First-principles data

Cd2BeSeTe2 in P3m1; PBEsol; lowest optical phonon at the zone centre (negative if imaginary) 26.54 cm⁻¹; mean lattice thermal conductivity at 300 K 4.095 W/(m K); lattice thermal conductivity across the c axis at 300 K 4.403 W/(m K); mean lattice thermal conductivity at 300 K with a single isotope of each element 4.192 W/(m K)
PdPt$_{5}$Ge$_{3}$ in Amm2; PET-OMat-S (machine-learned potential); bulk modulus 171 GPa
K$_{2}$CdSiTe$_{4}$ in I$\bar{4}$2m, strained +1.2% in shear between [110] and [001]; PET-MAD-S 1.6 (machine-learned potential); energy relative to the unstrained cell 0.115 meV/atom; shear stress 0.105 GPa
FrNaCuPo$_{2}$ in I$\bar{4}$m2; r2SCAN; volume 34.9 Å³ per atom
akimotoite (MgSiO3) in R-3; PBEsol; lowest optical phonon at the zone centre (negative if imaginary) 279.4 cm⁻¹; mean electronic relative permittivity 3.205; long-wavelength refractive index (mean over directions) 1.790; vs measured: MgSiO3 (Pbca): electronic permittivity = 2.66 (along c, 60 K, polarised infrared reflectance); MgSiO3 (phase not stated): refractive index = 1.65 (at 589 nm)
In$_{2}$Al$_{5}$P$_{7}$ in R3m; PET-MAD-S 1.6 (machine-learned potential); lowest optical phonon at the zone centre (negative if imaginary) 37.83 cm⁻¹; mean lattice thermal conductivity at 300 K 31.33 W/(m K); lattice thermal conductivity across the c axis at 300 K 39.95 W/(m K); lattice thermal conductivity along the c axis at 300 K 14.09 W/(m K); mean lattice thermal conductivity at 300 K with a single isotope of each element 31.38 W/(m K)
RhAg$_{4}$ in I4/m, -1.2% strain applied along the [001] axis; r2SCAN; density of states within about 0.2 eV of the Fermi level 0.411 states/eV per atom; energy relative to the unstrained cell 0.454 meV/atom; uniaxial stress, positive in tension -0.719 GPa
Ru4RhAl in P-6m2; PBEsol; elastic constant C33 545.3 GPa; elastic constant C44 134.1 GPa; Drude plasma energy (mean over directions) 5.646 eV; Drude plasma energy (in the basal plane) 6.571 eV; Drude plasma energy (along c) 3.047 eV; resistivity times mean free path, ρλ (mean over directions) 6.797 10⁻¹⁶ Ω m²
rutile SnO$_{2}$ in P4$_{2}$/mnm, biaxial ε$_{∥}$ = +1.2%, (110) plane; r2SCAN; volume 12.4 Å³ per atom; vs measured: unstrained SnO2 (P42/mnm): volume = 11.92 Å³/atom (diffraction)
SnGeSi$_{6}$ in Cm; PBEsol (remark: without LO-TO splitting); highest zone-center phonon 472 cm⁻¹
Cs$_{2}$Na$_{3}$LiAs$_{2}$ in Pm; r2SCAN; electron effective mass 0.16 electron masses
MgCdZn2S4 in R3m; PBEsol; formation energy -0.91 eV per atom
CdGa2Se2Te2 in C2; r2SCAN+D3(BJ); calculated band gap 1.60 eV
In$_{2}$AsN in P4/mmm; LDA (remark: doubtful: it includes the strain energy of another functional's geometry); energy of mixing from InN and InAs in the Fm-3m structure 447.0 meV/atom
Mo3RhAl4 in Cmmm, on the lattice of Ru3RhAl4; PBEsol; calculated band gap 0.00 eV
CaAlInO4 in P21/m; r2SCAN+D4 (remark: doubtful: it includes the strain energy of another functional's geometry); energy of mixing from CaAl2O4 and CaIn2O4 in the P21/m structure 30.4 meV/atom
SrBrCl in F-43m; r2SCAN; transverse speed of sound in a polycrystal 1.725 km/s; elastic Debye temperature 183.5 K
Ba10InGa in I4/mmm; r2SCAN; volume 56.1 Å³ per atom
Na3Cl2Br in P-3m1; PBEsol (remark: without LO-TO splitting); highest zone-center phonon 227 cm⁻¹
zincblende GaN, biaxial ε$_{∥}$ = +2%, (110) plane; BEEF-vdW; energy relative to the unstrained cell 10.63 meV/atom; mean in-plane stress, positive in tension 7.079 GPa
RbPbIrH6 in F-43m; r2SCAN; formation energy -0.17 eV per atom
ScInSe3 in P21/m; PET-MAD-S 1.6+D3(BJ) (machine-learned potential); formation energy -1.31 eV per atom
NaNO2 in Imm2, at 2.5 GPa; PBEsol (remark: without LO-TO splitting); highest zone-center phonon 1355 cm⁻¹; vs measured: NaNO2 (ferroelectric, Imm2) at ambient pressure: highest zone-centre phonon = 1320 cm⁻¹ (298 K, nu1 internal mode, A1; only TO frequencies listed)
Cu$_{2}$NbAs$_{2}$ in P$\bar{3}$m1; HSE06; formation energy -0.18 eV per atom